Simulation summary

hcp Ru by r2SCAN → a-axis lattice constant 2.706 Å, length of lattice vector c 4.271 Å, density ρ 12.39 g/cm3, average nearest-neighbor distance 2.646 Å; vs lab value: a = 2.706, c = 4.282 Å (polycrystal, X-ray diffraction), density = 12.2 g/cm³ (hexagonal close packed)
full-Heusler AlFe$_2$Nb (Fm-3m) by HSE06 → computed band gap E$_g$ 1.17 eV
GaAlB2P4 (Amm2) by TASK (remark: doubtful) → electron effective mass m* 0.33 m₀
AlHfY (P4/nmm) by optB88-vdW → formation energy -0.27 eV per atom
CdZn5SSe5 (Pm) by PBEsol → computed band gap E$_g$ 1.10 eV
Sc$_3$Zr (Pmm2) by optB88-vdW → formation energy -0.01 eV per atom
ordered ScTe$_{0.5}$Se$_{0.5}$ (R-3m) by PBEsol+SOC (remark: doubtful: it includes the strain energy of another functional's geometry) → formation energy -1.42 eV per atom
AlBP$_2$ (Pmn2$_1$) by HSE06 → computed band gap E$_g$ 1.25 eV
ScHfNi (P4/nmm) by PET-OMat-S (machine-learned potential) → formation energy -0.29 eV per atom
BaCu$_2$ (Fd-3m), same cell size and shape as BaPd$_2$ by r2SCAN → computed band gap E$_g$ 0.00 eV
ordered CdS$_{0.25}$Te$_{0.75}$ (Pmn2$_1$) by Stillinger-Weber (force field) → Debye temperature derived from elastic moduli 213.2 K
AlAsSZn (R3m) by PBEsol → bulk modulus 72 GPa
CuSr$_2$Zn (R3m), uniaxial strain ∥ [11-20]: +3.6% by vdW-DF3-opt2 → near-Fermi-level density of states (DOS, window half-width ≈ 0.2 eV) 0.681 states/eV per atom, ⟨v$_F$⟩ 4.893 10⁵ m/s
CaCl$_3$PZn$_2$ (Pm), same cell size and shape as CaZn$_2$PBr$_3$ by HSE06 → computed band gap E$_g$ 3.00 eV
NY (P6$_3$/mmc) by PBEsol → elastic constant C$_{33}$ 302.9 GPa, elastic constant C$_{44}$ 99.53 GPa, polycrystalline Poisson's ratio ν (Hill average) 0.333
Mg2HfZrN4 (P2/m) by PBEsol on HSE06 bands + spin-orbit coupling (remark: doubtful) → directionally averaged electron mobility at 300 K 255.9 cm2/V·s, μ$_n$ (∥ strain plane, avg., 300 K) 264.7 cm2/V·s, cross-plane electron mobility (normal to the strained plane, 300 K) 238.2 cm2/V·s, directionally averaged hole mobility at 300 K 76.26 cm2/V·s, mean μ$_p$ within the strained plane at T = 300 K 69.35 cm2/V·s, out-of-plane hole mobility at 300 K (normal to the strain plane) 90.08 cm2/V·s